Within r2SCAN meta-GGA, TaW (P21/m) is found to have a volume of 16.8 A^3/atom.
Within r²SCAN-L, KHO (P21) is found to have a volume of 13.5 A^3/atom. When KHO (P21/c) is measured, the volume is 14.04 Å³/atom (diffraction).
Cu3Ga (I4/mmm) was studied in r²SCAN+rVV10, where its E_f equals -0.11 eV atom⁻¹.
ScAlWO6 (P-31c) was studied in MACE-MPA-0+D3(BJ) (machine-learned potential), where its Voigt–Reuss–Hill shear modulus equals 98.57 GPa, its Young's modulus (Voigt–Reuss–Hill average) equals 254.1 GPa, its C11 equals 360.4 GPa, its C12 equals 159.0 GPa, its C13 equals 122.7 GPa and its C33 equals 293.2 GPa.
Ba2Zn4Bi3P (C222) (biaxially strained by +3% in the (001) plane) was studied in DFT (PBEsol) (remark: doubtful), where its electronic density of states near the Fermi level (within about 0.2 eV) equals 0.247 states/eV per atom and its E_strain equals 12.68 meV/atom.
SrCa3Rh4Sn4 (I4mm) was studied in r2SCAN meta-GGA, where its ρ_calc equals 6.334 g/cm³, its average nearest-neighbor distance equals 2.829 angstrom, its a equals 6.321 angstrom, its lattice constant c equals 14.36 angstrom, its Sr–neighbour distance averaged over the 8 closest atoms equals 3.268 angstrom and its Ca–neighbour distance averaged over the 8 closest atoms equals 3.182 angstrom.
Within r2SCAN meta-GGA, RbNa2AuO2 (Pnnm) is found to have a volume of 18.8 A^3/atom. In experiments on RbNa2AuO2 (Pnnm), the volume is 18.90 Å³/atom (diffraction).
Within DFT (PBEsol), KBaBO3 (C2/m) (remark: without LO-TO splitting) is found to have a highest Γ-point phonon frequency of 1233 cm-1.
Mg4Bi2AsPO12 (Amm2) (at 3 GPa) was studied in PET-OMAD-S (machine-learned potential), where its volume equals 12.4 A^3/atom.
Within HSE03, Hf2Zn2Sn (Cmmm) is found to have a calculated band gap of 0.00 eV.
Within DFT (PBEsol), Mg2BeS3 (Cc) (+1.5% shear deformation between [010] and [001]) is found to have a static relative permittivity of 7.3.
Within HSE06+D3(BJ), PSeBr (R3m) is found to have a calculated band gap of 1.25 eV.